When β-Y2Si2O7 (space group C2/m) is calculated with B3LYP, the calculated Eg^dir is 6.862 eV.
When ZrHf3Ba4S12 (space group P-1, No. 2) (under uniaxial strain of -2% in the [001] direction) is calculated with HSE06@PBE, the calculated Eg^dir is 2.156 eV.
Experimentally, unstrained SnO2 (rutile, P42/mnm) has a band gap of 3.5 eV. We ran PBE+D3 on anatase-type SnO2 (space group I41/amd) (+2.4% biaxial strain in the (001) plane, other dimensions held) and found that its calculated Eg^dir is 1.370 eV.
We ran HSE06@PBE on Be3B2O6 (space group P4_2/mnm, No. 136) (uniaxially strained by -3% along [100], zero transverse strain) and found that its calculated Eg^dir is 10.02 eV.
When LuLaTa2O8 (space group P2) is calculated with HSE, the calculated Eg^dir is 5.740 eV.
When RbCl (Fm-3m) is measured, the band gap is 8.5 eV. When rock-salt RbCl (space group Fm-3m) is calculated with PW91, the calculated Eg^dir is 5.079 eV.
We ran HSE on Pb2ZrTiO6 (space group P4mm) and found that its calculated Eg^dir is 3.449 eV.
When a two-dimensional structure of GaIn5Se6 is calculated with HSE, the calculated Eg^dir is 2.628 eV.